formula  space group  case  method  volume [Å³/atom]  experimental value
Ge5Sn3  P3m1, No. 156  -1% isotropic strain within the (11-20) plane  GFN1-xTB (tight binding)  27.0  -
S2ScSi2V  P4mm, No. 99  -  DFT (PBE)  15.4  -
BaPt5  P6/mmm, No. 191  +1.5% isotropic strain within the (0001) plane  SevenNet-0 (machine-learned potential)  20.3  -
In3GaTeSe3  Cm  -  DFT-LDA  28.7  -
GePt2SiTi2  R3m, No. 160  +2% isotropic strain within the (11-20) plane  PET-MAD-S 1.6+D3(BJ) (machine-learned potential)  17.3  -
GeSn  F-43m, No. 216  -  revTPSS  28.9  -
HfSe4Sn  P-4m2, No. 115  under an applied pressure of 1.5 GPa  DFT (PBE)  25.1  -
As3Ga4Sb  P3m1, No. 156  -  DFT (PBEsol)  24.1  -
HgMg3S3Te  Cm, No. 8  -  PBE+D3  25.7  -
MoO6W  P4mm, No. 99  +2.4% isotropic strain within the (110) plane  DFT (PBEsol)  14.6  -
rock-salt silver(I) chloride  Fm-3m, No. 225  -  SCAN  21.0  volume 21.33 Å³/atom (diffraction)
O5SbTa  I4mm, No. 107  under an applied pressure of 4.5 GPa  DFT (PBE)  18.1  -
Ta2Nb3MoC6  P3m1  -  PET-OMat-S (machine-learned potential)  11.2  -
CuFeOTe  P4/nmm  -  rev-vdW-DF2  18.0  -
hcp copper  P63/mmc, No. 194  +1% isotropic strain within the (11-20) plane  MACE-MPA-0 (machine-learned potential)  12.2  unstrained Cu (Fm-3m): volume 11.58 Å³/atom (diffraction)
SSe2TeZn4  Pmm2, No. 25  +2% [100] uniaxial strain  Stillinger-Weber (force field)  23.8  -
HSi  P-3m1, No. 164  -1% isotropic strain within the (0001) plane  PET-MAD-S 1.6+D3(BJ) (machine-learned potential)  16.4  unstrained HSi (P-3m1): volume 17.15 Å³/atom (diffraction)
LuTaO4  P-4m2  at 10 GPa  PET-OMAD-S (machine-learned potential)  10.3  LuTaO4 (P2/c) at ambient pressure: volume 11.92 Å³/atom (diffraction)
sulvanite-type Cu3TaSe4  P-43m  +0.8% uniaxial strain along [111]  PET-OMat-S (machine-learned potential)  23.4  -
scheelite-type barium molybdate  I41/a, No. 88  -  DFT (PBEsol)  16.3  volume 16.67 Å³/atom (298 K, diffraction)
AgAl9IrNi  P4mm, No. 99  -  DFT (PBEsol)  14.8  -
hexagonal LaBr3  P63/m  -  r2SCAN meta-GGA  31.8  volume 30.98 Å³/atom (diffraction)
AlGa3O6  Cm, No. 8  under an applied pressure of 5 GPa  GFN1-xTB (tight binding)  10.6  -
GeO4Sn  P21/c, No. 14  +0.5% isotropic strain within the (001) plane  DFT (PBEsol)  10.8  -